Computed values

Within GGA-PBEsol, BaIrRh₂In₄ in R-3m (+4.5% biaxial strain in the (11-20) plane, other dimensions held) is found to have a D(E) averaged from about 0.2 eV below to about 0.2 eV above EF of 0.588 states/eV per atom, a ΔE vs. the undeformed cell of 41.27 meV/atom and an average in-plane stress (tensile positive) of 5.840 GPa.

Co4N in Pm-3m (+2.25% biaxial strain in the (001) plane, other dimensions held) was studied in GAM, where its D(E) averaged from about 0.2 eV below to about 0.2 eV above EF equals 1.359 states/eV per atom, its spin polarization P close to the Fermi level equals -88.87 %, its maximum spin magnetic moment on a single atom equals 2.032 μB, its ΔE vs. the undeformed cell equals 13.36 meV/atom and its average in-plane stress (tensile positive) equals 8.861 GPa. Experiment gives Co4N (Pm-3m) an ordered moment of 1.75 μB (film, for Co, 17 K, polarised neutron reflectivity at 0.5 T).

ZrNb in Pmm2 was studied in AM05, where its D(E) averaged from about 0.2 eV below to about 0.2 eV above EF equals 1.660 states/eV per atom.

Within HSE06 hybrid DFT, PdIn₅ in P4/mmm is found to have a D(E) averaged from about 0.2 eV below to about 0.2 eV above EF of 0.352 states/eV per atom.

Within LDA (VWN), TaCoSi in Cmcm is found to have a D(E) averaged from about 0.2 eV below to about 0.2 eV above EF of 0.615 states/eV per atom.

Within optPBE-vdW, Ni2Co7 in Immm (on the lattice of Ni2Cu7) is found to have a D(E) averaged from about 0.2 eV below to about 0.2 eV above EF of 1.177 states/eV per atom, a spin polarization P close to the Fermi level of -74.17 % and a maximum spin magnetic moment on a single atom of 1.689 μB.

BaMgCu in P4/nmm (on the lattice of BaMgAu) was studied in mBEEF, where its D(E) averaged from about 0.2 eV below to about 0.2 eV above EF equals 0.829 states/eV per atom.

LuNbCo4 in F-43m was studied in r2SCAN+rVV10, where its D(E) averaged from about 0.2 eV below to about 0.2 eV above EF equals 1.241 states/eV per atom.

MgTaRu2 in Fm-3m was studied in MN12-SX, where its D(E) averaged from about 0.2 eV below to about 0.2 eV above EF equals 0.533 states/eV per atom and its average electron speed at the Fermi level equals 5.415 10⁵ m/s.

Within rSCAN, TaMoS₄ in P-6m2 is found to have a D(E) averaged from about 0.2 eV below to about 0.2 eV above EF of 0.400 states/eV per atom.

Sc₃CoGa₃Ge₂ in P-62m was studied in PBEsol+SOC, where its D(E) averaged from about 0.2 eV below to about 0.2 eV above EF equals 0.320 states/eV per atom.

Within DFT-LDA, BaMgCu₂P₂ in P-3m1 (-1.5% biaxial strain in the (10-10) plane) is found to have a D(E) averaged from about 0.2 eV below to about 0.2 eV above EF of 0.100 states/eV per atom.

OsSn₂ in I4/mcm (+1.5% uniaxial strain along [100]) was studied in OFR2, where its D(E) averaged from about 0.2 eV below to about 0.2 eV above EF equals 0.802 states/eV per atom.

UCuAs2 in P4/nmm (+1.5% biaxial strain in the (001) plane, other dimensions held) was studied in GGA-PBEsol, where its D(E) averaged from about 0.2 eV below to about 0.2 eV above EF equals 1.720 states/eV per atom, its spin polarization P close to the Fermi level equals 82.56 %, its ΔE vs. the undeformed cell equals 6.875 meV/atom and its average in-plane stress (tensile positive) equals 3.850 GPa.

Within HSE06 hybrid DFT, Sr₂MgHg₃ in Cm is found to have a D(E) averaged from about 0.2 eV below to about 0.2 eV above EF of 0.562 states/eV per atom.

ZnPbTi₄N₂ in P-6m2 was studied in HSE06 hybrid DFT, where its D(E) averaged from about 0.2 eV below to about 0.2 eV above EF equals 0.449 states/eV per atom.

Within r2SCAN meta-GGA, Ba₄Pt in Pm-3m is found to have a D(E) averaged from about 0.2 eV below to about 0.2 eV above EF of 0.749 states/eV per atom.

Within GGA-PBEsol, La₄PTe₂Se in P2/m is found to have a D(E) averaged from about 0.2 eV below to about 0.2 eV above EF of 0.466 states/eV per atom, a modulus of rigidity (Hill average) of 35.08 GPa, an isotropic Young's modulus in the Voigt–Reuss–Hill (VRH) scheme of 89.87 GPa, a νH of 0.281, an isotropic aggregate VP of 4.230 km/s and an aggregate shear-wave velocity VS of 2.335 km/s.

Within BEEF-vdW, W₃MoSi₂ in Fmm2 (+1% uniaxial strain along [100]) is found to have a D(E) averaged from about 0.2 eV below to about 0.2 eV above EF of 0.649 states/eV per atom, a ΔE vs. the undeformed cell of 1.430 meV/atom and a uniaxial stress (+ tensile, − compressive) of 3.076 GPa.

NbMnPtAl in F-43m was studied in GGA-PBEsol, where its D(E) averaged from about 0.2 eV below to about 0.2 eV above EF equals 0.892 states/eV per atom, its average electron speed at the Fermi level equals 2.388 10⁵ m/s, its spin polarization P close to the Fermi level equals 35.36 % and its maximum spin magnetic moment on a single atom equals 0.608 μB.

Ca2ZrS2Se2 in I4/mmm was studied in DFT-LDA, where its D(E) averaged from about 0.2 eV below to about 0.2 eV above EF equals 0.091 states/eV per atom.

Within GGA-PBEsol, RuRhCo in Pmm2 is found to have a D(E) averaged from about 0.2 eV below to about 0.2 eV above EF of 1.378 states/eV per atom, a spin polarization P close to the Fermi level of -6.23 % and a maximum spin magnetic moment on a single atom of 1.424 μB.

Within DFT-LDA, CuGa₃ in Cmmm is found to have a D(E) averaged from about 0.2 eV below to about 0.2 eV above EF of 0.368 states/eV per atom and an average electron speed at the Fermi level of 11.44 10⁵ m/s.

Hf₂C in P-3m1 was studied in HSEsol, where its D(E) averaged from about 0.2 eV below to about 0.2 eV above EF equals 0.473 states/eV per atom and its average electron speed at the Fermi level equals 4.314 10⁵ m/s.